Simulation summary

Compound & Symmetry & System & expt. & Theory & Remark & Result \\
\hline
Li$_2$TeO$_4$ & #63 & - & - & PBEsol & - & formation enthalpy -1.47 eV per atom \\
SnSi$_5$C$_6$ & #156 & - & - & PBE & - & harmonic mean of the directional hole effective masses 0.618 m_0; G$_{Hill}$ 155.3 GPa; isotropic Young's modulus in the Voigt–Reuss–Hill (VRH) scheme 366.8 GPa; C$_{11}$ 417.2 GPa; C$_{12}$ 95.40 GPa \\
Pb$_2$Si$_6$C$_7$Ge & #156 & (0001) in-plane biaxial strain of -3.6%, no out-of-plane cell relaxation & - & GFN1-xTB (tight binding) & - & density of states within about 0.4 eV of the Fermi energy 0.212 states/eV per atom; E$_{strain}$ 41.84 meV/atom; ⟨σ$_∥$⟩ (tension positive) -14.19 GPa \\
W$_6$C$_5$ & #12 & - & - & PET-OMat-S (machine-learned potential) & - & K$_0$ 349 GPa \\
GeS & - & sheet, +0.8% uniaxial strain in its plane, at right angles to a shortest lattice vector & - & HSE06@PBE & - & computed direct band gap 2.111 eV \\
C$_3$Si & #156 & - & - & PBE+D3 & - & V/N 8.1 Å³/atom \\
α-Ge$_3$N$_4$ & - & +3% (0001) biaxial strain & - & LDA & - & V/N 12.8 Å³/atom \\
TaSi$_5$C$_5$Sn & #143 & under uniaxial strain of +3% in the [11$\bar{2}$0] direction & - & r²SCAN & - & density of states within about 0.4 eV of the Fermi energy 0.219 states/eV per atom \\
Ba$_2$VTaO$_6$ & #123 & - & - & LDA & - & density of states within about 0.2 eV of the Fermi energy 0.304 states/eV per atom; spin polarization ratio near the Fermi energy 30.44 %; largest local spin magnetic moment μ$_{spin}$ 1.238 μ_B \\
WMoSi$_4$ & #12 & +1.5% (001) biaxial strain & - & MACE-MPA-0 (machine-learned potential) & - & V/N 13.8 Å³/atom \\
calcite LuBO$_3$ & - & - & - & PBE & - & computed direct band gap 5.542 eV \\
WSeTe & #186 & - & - & r²SCAN+rVV10 & - & formation enthalpy -0.31 eV per atom \\
GeSn$_2$ & #119 & - & - & PBE & - & formation enthalpy 0.04 eV per atom \\
Cu$_2$In$_3$Sn & #38 & - & - & SCAN & doubtful: it includes the strain energy of another functional's geometry & formation enthalpy 0.07 eV per atom \\
cubic LaCoO$_3$ & #221 & at a pressure of 2.5 GPa & - & PBEsol & doubtful & largest local spin magnetic moment μ$_{spin}$ 1.365 μ_B \\
ScNbO$_4$ & #115 & at a pressure of 20 GPa & ScNbO4 (monoclinic wolframite-type, P2/c) at ambient pressure: band gap = 4.8 eV (powder, UV-vis diffuse reflectance) & GLLB-SC & - & computed band gap 3.98 eV \\